| crystal | symmetry | system | functional | remark | result | experiment |
|---|---|---|---|---|---|---|
| trigonal HfSSe | P-3m1 | - | r²SCAN+D3(BJ) | - | average volume per atom 23.8 Å3/atom | - |
| rhombohedral ordered Al0.5Ga0.5N | R3m | -0.8% isotropic strain within the (0001) plane | LDA | - | ΔE vs. the undeformed cell 2.355 meV per atom; mean in-plane stress σ∥ (positive = tensile) -4.040 GPa | - |
| Al3NPAs | P3m1 | at 16 GPa | r²SCAN | without LO-TO splitting | highest-frequency Γ mode without LO–TO splitting 767 cm^-1 | - |
| hexagonal MgLiSb | P63mc | - | WC | - | computed band-gap energy 0.97 eV | - |
| TiTaPdAl3 | Amm2 | - | WC | - | average volume per atom 15.6 Å3/atom | - |
| orthorhombic GaRu3NbTi | Amm2 | - | mTASK | - | density of states within about 0.2 eV of the Fermi energy 0.146 states/eV per atom | - |
| tetragonal ScLuTe | P4/nmm | - | MACE-MPA-0 (machine-learned potential) | - | elastic stiffness c44 36.76 GPa; νH 0.375; longitudinal sound velocity vl (polycrystalline) 3.622 km s⁻¹; shear sound speed (polycrystalline) 1.620 km s⁻¹; Debye temperature ΘD from the average sound velocity 188.0 K | - |
| monoclinic Ag2Au3 | C2/m | -2.4% isotropic strain within the (001) plane | r²SCAN+rVV10 | - | average volume per atom 16.9 Å3/atom | - |
| trigonal SnHfScN | P-3m1 | - | r²SCAN | - | average volume per atom 16.7 Å3/atom | - |
| RbBaSrO6Br | R3m | - | G0W0+BSE | - | binding energy Eb of the lowest-energy direct exciton 1.630 eV | - |
| trigonal Sn2HfS2Se4 | P3m1 | - | HSE06 | - | computed band-gap energy 1.29 eV | - |
| monoclinic In2ZnGeN4 | Pm | - | PBEsol | - | E_f -0.04 eV/atom | - |
| hexagonal InPt3 | P63/mmc | - | PBEsol | - | average volume per atom 16.0 Å3/atom | InPt3 (Pm-3m): volume = 15.86 Å³/atom (diffraction) |
| rhombohedral Bi2Ba3 | R-3 | - | PBEsol | without LO-TO splitting | highest-frequency Γ mode without LO–TO splitting 104 cm^-1 | - |
| tetragonal In2AuZr | P4/mmm | - | LDA | without LO-TO splitting | highest-frequency Γ mode without LO–TO splitting 207 cm^-1 | - |
| monoclinic Mo2CrLi3O6 | C2/m | - | r²SCAN+SOC | not the ground state; doubtful | magnetic moment per atom 0.08 μ_B/atom | - |
| monoclinic AuRbCsSb | P21/m | - | SevenNet-0+D3(BJ) (machine-learned potential) | doubtful: it relaxed to a cell whose proportions differ from the given one's by over 8% | G_Hill 7.16 GPa; E_VRH 18.76 GPa; νH 0.311; longitudinal sound velocity vl (polycrystalline) 2.104 km s⁻¹; shear sound speed (polycrystalline) 1.102 km s⁻¹; Debye temperature ΘD from the average sound velocity 109.3 K | - |
| cubic CaSiF6 | Fm-3m | - | HSE06 | - | νH 0.312; longitudinal sound velocity vl (polycrystalline) 6.489 km s⁻¹; shear sound speed (polycrystalline) 3.395 km s⁻¹; Debye temperature ΘD from the average sound velocity 454.9 K | - |
| monoclinic In3MgBa2 | Cm | under biaxial strain of +1.5% in the (001) plane, other dimensions fixed | PBEsol | without LO-TO splitting | highest-frequency Γ mode without LO–TO splitting 207 cm^-1 | - |
| Hg3BeSe2Te2 | R3m | - | PET-MAD-S 1.6 (machine-learned potential) | - | average volume per atom 29.4 Å3/atom | - |
| tetragonal InTa3 | P4/mmm | uniaxial strain ∥ [001]: +0.8% | r²SCAN | - | intrinsic resistivity at 300 K 28.1 μΩ cm | - |
| cubic RhRuTi2 | Fm-3m | - | RPA@r²SCAN | - | E_f -0.72 eV/atom | - |
| tetragonal V3Hf3C5N | P4/mmm | - | HSE06 | doubtful | magnetic moment per atom 0.25 μ_B/atom | - |
| triclinic ordered Al0.2In0.8P0.8Sb0.2 | P1 | - | rev-vdW-DF2 | doubtful: it includes the strain energy of another functional's geometry | energy relative to the composition-weighted average of In5P4Sb and Al5P4Sb in their I-4 forms 2.722 meV per atom | - |